Computed values

With r2SCAN+U+rVV10, we obtain for CoMn2O4 (Cm) a total magnetic moment per atom of 0.71 μB/atom. When CoMn2O4 (spinel) is measured, the saturation moment per atom is 0.014 μB (4 K).
Calculations on Yb4Mg3Al (Im-3m, no. 229) with r2SCAN yield a maximum local magnetic moment of 0.12 μ_B, a magnetisation μ_0M of 0.03 T, a magnitude of the spin polarization at the Fermi level of 51 % and an energy advantage of parallel spin alignment over the best alternative arrangement of 0.0 meV per magnetic atom.
Calculations on Ti2BeGe2 (P4/mbm, no. 127) with r2SCAN yield a total magnetic moment per atom of 0.00 μB/atom.
With r2SCAN, we obtain for BaFeCuAs2 (P21/c) a density ρ of 6.29 g/cm^3, a cohesion energy of 3.96 eV/atom and a density of states at the Fermi energy of 0.08 per eV per atom.
With r2SCAN+rVV10, we obtain for KAg2LaTe4 (I4mm, no. 107) a formation energy from the elements of -0.88 eV/atom.
With HSE06, we obtain for TlFeF6 (R-3) a formation energy from the elements of -2.26 eV/atom.
With r2SCAN+rVV10, we obtain for KSnCl3 (Pnma) a density ρ of 2.95 g/cm^3, an E_hull (compound itself excluded from the hull) of 30 meV/atom and a cohesion energy of 3.30 eV/atom.
With HSE06+D3, we obtain for hafnium silicon telluride (P4/nmm, no. 129) a formation energy from the elements of -0.91 eV/atom.
Calculations on Hf4Os3Ir (Im-3m, no. 229) with r2SCAN yield a formation energy from the elements of -0.80 eV/atom.
Calculations on MgBe2F6 (I-42m, no. 121) with PBE yield a mean atomic volume of 22.0 Å3/atom.
With PBEsol, at 300 K with vibrations, we obtain for LiRhGe (P4/nmm) an atomic volume at 300 K with phonon contributions (PBEsol) of 16.59 Å3/atom.
With PBE, we obtain for LuIrSi (Pnma, no. 62) a mean atomic volume of 17.3 Å3/atom. Experiment gives LuIrSi (Pnma) a volume of 16.97 Å³/atom (diffraction).
Calculations on Cs2Rh3Hg2Pb5 (P6/mmm, no. 191) with r2SCAN yield a total magnetic moment per atom of 0.00 μB/atom.
With r2SCAN+rVV10, we obtain for RbMgPO4·6H2O (Pmn21, no. 31) a mean atomic volume of 9.2 Å3/atom. Experimentally, it has a volume of 9.68 Å³/atom (293 K, diffraction).
With r2SCAN, we obtain for Zr6BeGa3 (Amm2, no. 38) a mean atomic volume of 19.3 Å3/atom.
Calculations on Co8PdPt (P4/m) with r2SCAN yield a maximum local magnetic moment of 2.04 μ_B, a magnetisation μ_0M of 1.57 T, a magnitude of the spin polarization at the Fermi level of 71 % and an energy advantage of parallel spin alignment over the best alternative arrangement of 101.1 meV per magnetic atom.
With r2SCAN+rVV10, we obtain for KLiCdTe2 (I-4m2, no. 119) a calculated electronic band gap of 1.91 eV.
With HSE06, we obtain for Sc4N2S3 (Pnnm) a mean atomic volume of 17.0 Å3/atom.
Calculations on Hf5Ge3O16 (P31, no. 144) with HSE06 yield a mean atomic volume of 10.5 Å3/atom.
Calculations on beta-tetrabromosilane with r2SCAN+D4 yield a mean atomic volume of 34.1 Å3/atom. In the lab, it shows a volume of 33.91 Å³/atom (147 K, diffraction).
With r2SCAN+rVV10, we obtain for Ta2NbB3S2 (P3m1, no. 156) a formation energy from the elements of -0.97 eV/atom.
With DD-RSH-CAM, we obtain for sodium peroxide (P-62m, no. 189) a calculated electronic band gap of 7.37 eV.
Calculations on Sm2O3 (R-3) with r2SCAN (remark: 4f levels left out) yield a calculated electronic band gap of 4.31 eV. In the lab, Sm2O3 (cubic bixbyite, Ia-3) shows a band gap of 4.81 eV (powder, diffuse reflectance).
Calculations on ordered Ga0.75Al1.25O3 (R3, no. 146) (gap: HSE06, wavelength: 589, thickness: 500) with r2SCAN with independent particles and HSE06's gap, at 589 nm yield an index of refraction at 589 nm of 1.80 and a birefringence (λ = 589 nm) of 0.014.
With PBE, we obtain for KNi2P2 (I4/mmm, no. 139) a total magnetic moment per atom of 0.00 μB/atom.
Calculations on Hg2S (Pnma, no. 62) with HSE06 yield a calculated smallest valence-to-conduction band separation at the same k-point of 1.14 eV.
With r2SCAN, we obtain for Ba3Pb2Al2O10 (P-3m1, no. 164) a total magnetic moment per atom of 0.00 μB/atom.
With r2SCAN+rVV10, we obtain for MnSb2Te4 (R-3m) a formation energy from the elements of -0.25 eV/atom.
With HSE06, we obtain for ordered Ga0.5Al1.5Te3 (P1, no. 1) a calculated smallest valence-to-conduction band separation at the same k-point of 1.84 eV.
With HSEsol, we obtain for K2PdBr2Cl4 (I4/mmm, no. 139) a calculated smallest valence-to-conduction band separation at the same k-point of 1.90 eV, a density ρ of 3.35 g/cm^3 and an E_hull (compound itself excluded from the hull) of 4 meV/atom.
With r2SCAN+rVV10, we obtain for CsCuCdS2 (Cmme, no. 67) a bulk modulus of 27 GPa.
Calculations on CuAlSnS4 (Imma, no. 74) with r2SCAN yield a shear modulus of elasticity of 45 GPa and a Young's modulus E of 114 GPa.